First-principles data

Am₅Ta₂O₁₂ in C2/m by hybrid DFT (HSE06) -> theoretical band gap 0.00 eV
Ca₄Al₆O₁₂(SO₄) in I-4 by hybrid DFT (HSE06) -> theoretical band gap 6.23 eV
Ra₂MgP₂ in Cmc2₁ by hybrid DFT (HSE06) -> theoretical band gap 1.43 eV
KNaCeBr₆ in P4₂nm by hybrid DFT (HSE06) -> theoretical band gap 2.31 eV
Tl₂TaCl₆ in C2/m by hybrid DFT (HSE06) -> theoretical band gap 1.30 eV
Na₄Ni₇(PO₄)₆ in Cm by hybrid DFT (HSE06) -> theoretical band gap 4.77 eV
ordered Mg₀.₂Zn₀.₈Ag in P4/mmm by DFT (r2SCAN) -> theoretical band gap 0.00 eV
IrSbTe in P213 by hybrid DFT (HSE06) -> theoretical band gap 1.26 eV
Ba₆Cu₂Al in Immm by DFT (r2SCAN) -> theoretical band gap 0.00 eV
NiFeGaO₄ in Imma by r2SCAN+U -> theoretical band gap 2.07 eV
BaFe(SeO₄)₂ in P-1 by hybrid DFT (HSE06) -> theoretical band gap 2.75 eV
Pm(SO₄)F in Pnma by hybrid DFT (HSE06) (remark: 4f levels left out) -> theoretical band gap 7.83 eV
CoTeSe in P2₁3 by hybrid DFT (HSE06) -> theoretical band gap 0.00 eV
LiTlPbO4 in Imma by hybrid DFT (HSE06) -> theoretical band gap 1.96 eV
WCoPt₂ in I4/mmm by DFT (r2SCAN) -> theoretical band gap 0.00 eV
Rb₂SmHoTe₄ in P2/m by r2SCAN+rVV10 (remark: 4f levels left out) -> theoretical band gap 1.54 eV
K2TlSc3F12 in R-3m by hybrid DFT (HSE06) -> theoretical band gap 6.49 eV
Ba₂CePaN₄ in P2/m by DFT (r2SCAN) -> theoretical band gap 0.00 eV
A15 Ti₃Sb by DFT (r2SCAN) -> theoretical band gap 0.00 eV; vs expt.: band gap 0 eV (a metal, no gap)
RbCuCl₃ in Pbcn by r2SCAN+rVV10 -> theoretical band gap 0.97 eV
Sr₄Fe₄O₁₁ in Pnnm by hybrid DFT (HSE06) -> theoretical band gap 0.67 eV
AlSb₂Te₂BrCl₄ in C2/c by r2SCAN+rVV10 -> theoretical band gap 0.82 eV
double perovskite LiBa₂ReO₆ by hybrid DFT (HSE06) -> theoretical band gap 3.25 eV
BaTi₂Nb₂O₆ in P4/mmm by hybrid DFT (HSE06) -> theoretical band gap 0.00 eV